{"formula": "Fe8O9", "sg": "P-1", "xc": "r2SCAN+U", "density [g/cm^3]": 5.47, "energy above the lowest-energy combination of other phases [meV/atom]": 46}
{"formula": "TiW7", "sg": "No. 123", "xc": "r²SCAN", "shear elastic modulus [GPa]": 134, "Young's modulus of elasticity [GPa]": 348}
{"formula": "TiNbO4", "sg": "No. 2", "xc": "r2SCAN+U", "largest local moment [μB]": 0.66, "Js [T]": 0.00, "E(lowest non-FM order) − E(FM) [meV per magnetic atom]": -12.3}
{"formula": "Y6IrO12", "sg": "No. 148", "xc": "Boltzmann equation in r2SCAN", "relative coherence contribution to the lattice thermal conductivity at 300 K (BTE, r2SCAN) [%]": 8.11, "mean phonon Γ/ω (r2SCAN, 300 K) [%]": 2.0}
{"formula": "Mn3Sn", "sg": "No. 63", "measured": "Mn3Sn (P63/mmc): volume = 15.77 Å³/atom (diffraction)", "xc": "r²SCAN", "mean atomic volume [Å³/atom]": 16.6}
{"formula": "ScCr(BO3)2", "sg": "No. 148", "xc": "Boltzmann equation in the hybrid HSE06", "remark": "without scattering by spins", "κL,max/κL,min at 300 K (HSE06, BTE)": 1.27, "κL along the lowest-κ direction at 300 K (HSE06, BTE) [W m-1 K-1]": 21.23, "average lattice thermal conductivity at 300 K (HSE06) [W m-1 K-1]": 25.0}
{"formula": "Si2OS3", "sg": "P-4n2", "xc": "r²SCAN", "K0 [GPa]": 16}
{"formula": "BS", "sg": "No. 164", "case": "carriers: electrons", "xc": "PBEsol, with HSE06's band energies", "μe (best axis, full e–ph matrix elements) [cm2/V·s]": 230, "basal-plane electron mobility [cm2/V·s]": 230, "electron mobility along the c axis of a tetragonal, trigonal or hexagonal crystal [cm2/V·s]": 110, "μ(m*_DOS/m0)^(3/2) for electrons [cm2/V·s]": 850, "τm (electrons) [fs]": 48, "absolute value of the Seebeck coefficient S at n = 10¹⁸ cm⁻³ (n-type, same model) [μV K⁻¹]": 560}
{"formula": "AgBiOS", "sg": "P4/nmm", "xc": "r2SCAN+rVV10", "density [g/cm^3]": 8.63, "energy above the lowest-energy combination of other phases [meV/atom]": 8, "cohesion energy [eV/atom]": 3.66}
{"formula": "Re6RuOs", "sg": "No. 187", "xc": "r²SCAN", "TDDFT reflectance at 58.4 nm [%]": 48.0, "TDDFT reflectance at 30.4 nm [%]": 0.38, "inverse absorption coefficient α⁻¹ at 58.4 nm from time-dependent density functional theory [nm]": 3.9, "inverse absorption coefficient α⁻¹ at 30.4 nm from time-dependent density functional theory [nm]": 33.8}
{"formula": "ZnAl5", "sg": "P63/mmc", "xc": "PBEsol", "magnetization M [μ_B/atom]": 0.00}
{"formula": "Rb3KBa4Ti4Nb4O24", "sg": "R3m", "xc": "r²SCAN", "calculated energy gap [eV]": 2.85}
{"formula": "YHf2N", "sg": "P63/mmc", "xc": "r²SCAN", "remark": "the magnetic order is undecided", "largest local moment [μB]": 0.36, "Js [T]": 0.19, "absolute spin polarisation at the Fermi level [%]": 13}
{"formula": "LiTaOsSi", "sg": "No. 216", "xc": "HSE06", "calculated minimum direct band gap [eV]": 2.33, "density [g/cm^3]": 12.33, "energy above the lowest-energy combination of other phases [meV/atom]": -52}
{"formula": "Zn4Ta2O9", "sg": "No. 165", "xc": "r²SCAN", "density [g/cm^3]": 7.77, "energy above the lowest-energy combination of other phases [meV/atom]": 31, "cohesion energy [eV/atom]": 5.46}
{"formula": "Cu2Ta4O11", "sg": "No. 15", "xc": "PBEsol", "formation enthalpy [eV/atom]": -2.42}
{"formula": "CsBaHfNbO6", "sg": "No. 216", "xc": "r²SCAN", "shear elastic modulus [GPa]": 96, "Young's modulus of elasticity [GPa]": 242}
{"formula": "Ca2BeSiF2", "sg": "P63/mmc", "xc": "r²SCAN", "calculated energy gap [eV]": 0.64}
{"formula": "La2RhSi3", "sg": "No. 191", "xc": "r²SCAN", "ratio of the two largest principal plasma energies (smaller/larger)": 0.94, "solar absorption efficiency of a flat surface [%]": 50, "daylight transmittance at a film thickness of 10 nm [%]": 27, "Q_LSP (−ε′/ε″) at 633 nm": 0.00, "reflectivity R(λ = 633 nm) [%]": 48, "polarization contrast in reflectance at 633 nm [points]": 15}
{"formula": "AgAl2Si2As5", "sg": "P21", "case": "temperature: 300, grain: 50", "xc": "Boltzmann equation in r2SCAN", "κl,avg (300 K, phonon BTE, r2SCAN) [W m-1 K-1]": 8.45, "lattice thermal conductivity along the least conductive direction at 300 K (BTE, r2SCAN) [W m-1 K-1]": 7.46, "max-to-min anisotropy ratio of the phonon thermal conductivity at 300 K from r²SCAN BTE calculations": 1.36, "mean relative phonon linewidth at 300 K (BTE, r2SCAN) [%]": 0.71, "relative coherence contribution to the lattice thermal conductivity at 300 K (BTE, r2SCAN) [%]": 1.71, "r2SCAN orientationally averaged lattice thermal conductivity κ_lat for 50 nm grains at 300 K [W m-1 K-1]": 2.4}
{"formula": "Sr4Sb2Se", "sg": "No. 9", "xc": "G0W0 with spin-orbit coupling", "calculated energy gap [eV]": 2.07}
{"formula": "Cs2KSc(BO3)2", "sg": "No. 4", "xc": "r²SCAN", "density [g/cm^3]": 3.53, "energy above the lowest-energy combination of other phases [meV/atom]": -23, "cohesion energy [eV/atom]": 5.63}
{"formula": "BaVB2O6", "sg": "No. 148", "case": "temperature: 300, grain: 50", "xc": "Boltzmann equation in PET-OMat, on a structure that the potential relaxed and DFT didn't", "coherence (tunnelling) conductivity normalised to total κL at 300 K (BTE, MLIP force constants) [%]": 18.70, "fractional four-phonon scattering rate Γ4/Γ_tot of heat-carrying phonons at 300 K from the Boltzmann transport equation (BTE) using an ML interatomic potential [%]": 14.8, "mean free path above which phonons carry half of the heat at 300 K (Boltzmann transport, machine-learned potential) [nm]": 3.2, "a-axis lattice thermal conductivity at 300 K (BTE, machine-learned potential) [W m-1 K-1]": 2.94, "lattice thermal conductivity along the b axis at 300 K from the Boltzmann transport equation with a machine-learning potential [W m-1 K-1]": 2.94, "κL,c(300 K) from MLIP + phonon BTE [W m-1 K-1]": 1.60}
{"formula": "Sn5Sb6", "sg": "Cmmm", "xc": "r²SCAN", "rms electron velocity at the Fermi level [10⁵ m/s]": 11.50, "plasma frequency along the a axis [eV]": 7.15, "plasma frequency for light polarized along b [eV]": 6.86, "plasma energy along the c direction [eV]": 9.17}
{"formula": "rock-salt ThN", "sg": "Fm-3m", "xc": "r²SCAN", "shear elastic modulus [GPa]": 91, "Young's modulus of elasticity [GPa]": 236}
{"formula": "GdB3O6", "sg": "No. 2", "xc": "r²SCAN", "formation enthalpy [eV/atom]": -2.90}
{"formula": "Sn4Sb", "sg": "No. 164", "xc": "r²SCAN", "density [g/cm^3]": 5.70, "energy above the lowest-energy combination of other phases [meV/atom]": 22, "cohesion energy [eV/atom]": 3.10, "electronic density of states at the Fermi level N(EF) [per eV per atom]": 0.06}
{"formula": "CsCuO", "sg": "No. 139", "case": "temperature: 300", "xc": "Boltzmann equation in the hybrid HSE06", "HSE06-BTE ⟨κl⟩ at 300 K [W m-1 K-1]": 0.87, "κL along the lowest-κ direction at 300 K (HSE06, BTE) [W m-1 K-1]": 0.86, "κL,max/κL,min at 300 K (HSE06, BTE)": 1.05, "HSE06-BTE average phonon linewidth normalized by frequency at 300 K [%]": 4.40, "ratio of coherences' conductivity κC to total lattice thermal conductivity at 300 K (Boltzmann equation, HSE06) [%]": 17.00}
{"formula": "HfBeB", "sg": "No. 187", "xc": "r2SCAN+rVV10", "K0 [GPa]": 190}
{"formula": "Pd2CuSn", "sg": "No. 123", "xc": "r2SCAN, for the best-conducting or the mean polarisation", "remark": "above a zero of ε1 at 3.59 eV that is too damped to count", "energy of the first plasmon for the polarisation of highest conductivity or averaged over polarisations [eV]": 14.82}
{"formula": "ordered Cs1.5Na0.5HfO3", "sg": "No. 40", "case": "temperature: 300", "xc": "Boltzmann equation in PET-MAD, on a structure that the potential relaxed and DFT didn't", "coherence (tunnelling) conductivity normalised to total κL at 300 K (BTE, MLIP force constants) [%]": 29.00, "fractional four-phonon scattering rate Γ4/Γ_tot of heat-carrying phonons at 300 K from the Boltzmann transport equation (BTE) using an ML interatomic potential [%]": 10.0, "mean free path above which phonons carry half of the heat at 300 K (Boltzmann transport, machine-learned potential) [nm]": 5.3, "a-axis lattice thermal conductivity at 300 K (BTE, machine-learned potential) [W m-1 K-1]": 1.29, "lattice thermal conductivity along the b axis at 300 K from the Boltzmann transport equation with a machine-learning potential [W m-1 K-1]": 0.78, "κL,c(300 K) from MLIP + phonon BTE [W m-1 K-1]": 0.54}
{"formula": "rock-salt BaO", "sg": "Fm-3m", "measured": "shear modulus = 36 GPa (cubic, single crystal, 298 K, Hill average from single-crystal moduli)", "xc": "r²SCAN", "shear elastic modulus [GPa]": 37, "Young's modulus of elasticity [GPa]": 96}